We ran DFT-PBEsol on Mn2B in I4/mcm and found that its atomic volume is 9 Å³/atom. Experiment gives Mn2B (I4/mcm) a volume of 9.29 Å³/atom (diffraction).

We ran DFT-PBEsol on CrAu3 in I4/mmm and found that its DOS within ~0.2 eV of EF is 0.391 states/eV per atom, its spin polarisation in the vicinity of the Fermi level is 17.83 % and its largest local magnetic moment (spin contribution) is 3.563 Bohr magnetons.

When MnFe5GeGa in Amm2 (+1.5% uniaxial strain along [010]) is calculated with DFT (LDA), the DOS within ~0.2 eV of EF is 1.067 states/eV per atom, the spin polarisation in the vicinity of the Fermi level is -1.27 % and the largest local magnetic moment (spin contribution) is 1.960 Bohr magnetons.

We ran GLLB-SC on ZrSi5N8 in F-43m and found that its mh* (harmonic average over directions) is 1.794 mₑ.

When Gd2S3-type Y2O3 (-0.8% biaxial strain in the (001) plane) is calculated with PET-MAD-S 1.6 (machine-learned potential), the atomic volume is 13 Å³/atom. Experiment gives unstrained Y2O3 (Ia-3) a volume of 14.89 Å³/atom (diffraction).

We ran DFT-PBEsol on Fe2CoMn3 in P2/m (-1% biaxial strain in the (010) plane) and found that its distance from cobalt to the furthest atom in its first coordination sphere is 2.436 Å and its strain perpendicular to the (010) plane is 0.510 %.

We ran DFT (LDA) on C44H34N2Se6 in P-1 (remark: doubtful: it includes the strain energy of another functional's geometry) and found that its ΔEf is 0.0 eV/atom.

When C10H8Cl2AgI2N2 in P-1 (-1.2% biaxial strain in the (001) plane) is calculated with v2-sregTM, the DOS within ~0.4 eV of EF is 0.110 states/eV per atom.

When Zn6Hg2S6TeSe in Imm2 (-0.8% biaxial strain in the (001) plane) is calculated with Stillinger-Weber (force field), the atomic volume is 22 Å³/atom.

When CaAs2O4 in I4/mmm is calculated with DSH, the calculated band-gap energy is 2.5 eV.

We ran PET-MAD-S 1.6 (machine-learned potential) on ordered Ge0.2Si0.8C in P3m1 and found that its Voigt–Reuss–Hill shear modulus is 170.7 GPa, its isotropic Young's modulus in the Voigt–Reuss–Hill (VRH) scheme is 400.1 GPa, its elastic stiffness coefficient c11 is 458.5 GPa, its elastic stiffness coefficient c12 is 102.6 GPa, its elastic stiffness coefficient c13 is 51.60 GPa and its elastic stiffness coefficient c33 is 502.0 GPa.

We ran N12 on C2H4N4 in P2_1/c (at 1 GPa) and found that its mh* (harmonic average over directions) is 5.703 mₑ.

We ran PET-OMAD-S (machine-learned potential) on Cd3Zn2STe4 in R3m and found that its frequency of the lowest Γ-point optical mode (negative values denote imaginary frequencies) is 23.84 cm-1.

We ran DFT (LDA) on Sr5Ag in P4/mmm (-2% biaxial strain in the (100) plane) and found that its DOS within ~0.2 eV of EF is 0.765 states/eV per atom, its strain energy per atom is 5.595 meV atom⁻¹ and its average in-plane normal stress (+ tensile, − compressive) is -1.152 GPa.

We ran r2SCAN+D3(BJ) on C6H8P2O4 in P2_1/c and found that its calculated min. direct gap is 3.114 eV.

We ran DFT-r2SCAN on Pd5Ag2As in I4/mmm (-2.25% biaxial strain in the (110) plane) and found that its atomic volume is 16 Å³/atom.

When ZrRh in Pm-3m is calculated with DFT-PBEsol, the ρ is 9.351 g/cm^3, the average nearest-neighbour interatomic distance is 2.819 Å, the lattice constant a is 3.255 Å and the mean Zr-site bond distance (CN = 8) is 2.819 Å. In the lab, it shows a = 3.295 Å (diffraction).

We ran DFT-PBEsol on willemite-II Si3N4 in I-43d (+1.5% biaxial strain in the (001) plane, other dimensions held) (remark: doubtful) and found that its mh* (harmonic average over directions) is 1.331 mₑ.

We ran MACE-MPA-0 (machine-learned potential) on BaZnPb2 in I4/mmm and found that its bulk modulus K is 28 GPa.

When Nb3B4 in Immm (+2.4% biaxial strain in the (010) plane, other dimensions held) is calculated with DFT-PBEsol, the calculated band-gap energy is 0.0 eV. In experiments on unstrained Nb3B4 (Immm), the band gap is 0 eV (metallic, no gap).

When monoclinic NbTe2 (+0.75% uniaxial strain along [010]) is calculated with DFT-r2SCAN, the distance from niobium to the furthest atom in its first coordination sphere is 2.931 Å and the mean transverse strain ε_trans is -0.194 %.

When Tl2S in P-3m1 (on the lattice of Tl2Se) is calculated with PET-OMAD-S (machine-learned potential), the νH is 0.247, the speed of sound (longitudinal, polycrystalline) is 1.787 km/s, the transverse acoustic velocity vT in polycrystalline form is 1.036 km/s and the Debye characteristic temperature from elastic data is 108.9 K.

We ran DFT-PBEsol on ordered CdS0.75Se0.25 in Pm (+3% shear strain between [100] and [001]) and found that its conduction-band effective mass is 0.10 mₑ.

We ran DFT (LDA) on PtRhNiAl3 in P4mm (-1.2% uniaxial strain along [110]) and found that its DOS within ~0.2 eV of EF is 0.340 states/eV per atom.